Ag2BeS4Sn in I-42m, No. 121, Si_Sn, substituted fraction x = 1/4 by DFT-HSE06 → calculated max. energy gap near EF 1.734 eV, calculated HOMO-LUMO energy gap ΔEHL 1.734 eV
CrLi2NaO4 in I-42m, No. 121 by DFT-HSE06 (remark: doubtful) → calculated max. energy gap near EF 2.165 eV
S4Sb2Sr3Te2 in R-3m, No. 166, Va_S× (next to 3 Sb and 3 Sr), 33 atoms/cell by HSEsol → calculated max. energy gap near EF 0.645 eV, calculated HOMO-LUMO energy gap ΔEHL 0.645 eV
LiNiScSi in F-43m, No. 216, Li_Si×, 32 atoms/cell by DFT-HSE06 (remark: doubtful: the moment doesn't fit the electron count, so bands are partly filled on this k-mesh) → calculated max. energy gap near EF 0.340 eV, calculated HOMO-LUMO energy gap ΔEHL 0.000 eV, M_tot per cell 1.25 μ_B, largest local magnetic moment (spin contribution) 0.126 μ_B
orthorhombic Sb2Se3 in Pnma, Ti substituting for Sb (3-fold site), 1 in 16 by DFT-HSE06 → calculated max. energy gap near EF 1.272 eV, calculated HOMO-LUMO energy gap ΔEHL 1.272 eV, M_tot per cell 1 μ_B, largest local magnetic moment (spin contribution) 0.892 μ_B; vs experiment: undoped Sb2Se3 (orthorhombic, Pnma): band gap = 1.2 eV (0 K, approximate)
AlClS in P2_1/m, No. 11, Si_Al, substituted fraction x = 1/8 by DFT (LDA) → calculated max. energy gap near EF 2.147 eV, calculated HOMO-LUMO energy gap ΔEHL 0.104 eV
Ba2In2O5 in Pmm2, neutral In vacancy (4-fold site), 36-atom cell by HSE12s (remark: doubtful: the moment doesn't fit the electron count, so bands are partly filled on this k-mesh) → calculated max. energy gap near EF 1.308 eV, calculated HOMO-LUMO energy gap ΔEHL 0.000 eV, M_tot per cell 2 μ_B, largest local magnetic moment (spin contribution) 0.858 μ_B; vs experiment: Ba2In2O5 (Ima2): optical gap = 2.94 eV (at an unstated temperature, by diffuse reflectance spectroscopy, on a polycrystal)
Bi2Sb2S3Te3, sheet by r²SCAN+rVV10 → calculated max. energy gap near EF 0.340 eV, calculated HOMO-LUMO energy gap ΔEHL 0.340 eV